Ge2C (space group Imm2) by PBEsol -> atomic volume 14.9 Å3/atom
TaW2Nb (space group C2/m) by HSE06 -> atomic volume 16.7 Å3/atom
VMoN (space group P4/nmm) by optB88-vdW -> atomic volume 11.2 Å3/atom
CsRb2Na3Sb2 (space group R-3m) by r²SCAN -> atomic volume 43.7 Å3/atom
VS (vanadium(II) sulfide) (space group Pnma) by HSE06 -> atomic volume 13.3 Å3/atom [lab value: volume = 14.11 Å³/atom (diffraction)]
Cs2Li4Br5Cl (space group I-42m) by PET-OMat-S+D3(BJ) (machine-learned potential) -> atomic volume 28.2 Å3/atom
Pb3SnSe4 (space group R-3m) by LDA -> atomic volume 26.7 Å3/atom
BaIr2B2 (space group Fddd) by PBEsol -> atomic volume 15.8 Å3/atom
CaCoOS (space group Cmc21) by r2SCAN0 -> atomic volume 17.1 Å3/atom
NbMoCuAl3 (space group R3m) by r²SCAN -> atomic volume 14.5 Å3/atom
hexagonal boron nitride, under biaxial strain of +1.2% in the (0001) plane by r2SCAN+rVV10 -> atomic volume 9.0 Å3/atom [lab value: unstrained BN (P63/mmc): volume = 9.04 Å³/atom (diffraction)]
CdZn3Se3Te (space group Pmm2), -1.2% uniaxial strain along [010] by PBEsol -> atomic volume 25.0 Å3/atom
Ba3In2O6 (space group I4/mmm), under biaxial strain of +2% in the (110) plane by BEEF-vdW -> atomic volume 18.6 Å3/atom [lab value: unstrained Ba3In2O6 (I4/mmm): volume = 17.33 Å³/atom (diffraction)]
YAu2Si2 (space group I4/mmm) by PET-OMat-S (machine-learned potential) -> atomic volume 18.7 Å3/atom
Na2Se5 (space group C2/m) by r²SCAN -> atomic volume 25.4 Å3/atom
MgTaI4 (space group R-3m) by rVV10 -> atomic volume 31.9 Å3/atom
Li2ClI (space group I-42d) by PET-OMat-S (machine-learned potential) -> atomic volume 26.5 Å3/atom
MoMn2Pt (space group C2/m) by MACE-MPA-0 (machine-learned potential) -> atomic volume 14.1 Å3/atom
MgCdZn2Te4 (space group Amm2) by MACE-MPA-0 (machine-learned potential) -> atomic volume 32.7 Å3/atom
Ag2Al2Se2TeS (space group P1), at 4 GPa by PBEsol -> atomic volume 22.7 Å3/atom
BaZrO3 (barium zirconium oxide) (space group Cmmm) by r²SCAN -> atomic volume 15.3 Å3/atom [lab value: BaZrO3 (Pm-3m): volume = 14.73 Å³/atom (diffraction)]
Mg2Y2Au2AgZn (space group P-4m2) by HSE06 -> atomic volume 20.6 Å3/atom
GaAl3As3Sb (space group P3m1) by PBEsol -> atomic volume 24.3 Å3/atom
NbCrMo (space group Imma) by HSE06 -> atomic volume 15.2 Å3/atom
BaEu4Li (space group P4/mmm) by SevenNet-l3i5 (machine-learned potential) -> atomic volume 44.6 Å3/atom
Cs2Ag2TiSe4 (space group C222) by MACE-MPA-0 (machine-learned potential) -> atomic volume 32.2 Å3/atom
Cu3AsSe4 (space group P-43m), under an applied pressure of 0.5 GPa by LAK -> atomic volume 22.5 Å3/atom
CaSrNF (space group R3m) by r²SCAN -> atomic volume 17.7 Å3/atom
KHSe (space group I4mm) by rev-vdW-DF2 -> atomic volume 27.5 Å3/atom
Ir6Cd3Al2Ga (space group Cmmm) by r²SCAN -> atomic volume 15.0 Å3/atom
WVC2 (space group Pmm2) by HISS -> atomic volume 9.6 Å3/atom
L12 AuCu3 by PBEsol -> atomic volume 12.8 Å3/atom [lab value: volume = 13.08 Å³/atom (diffraction)]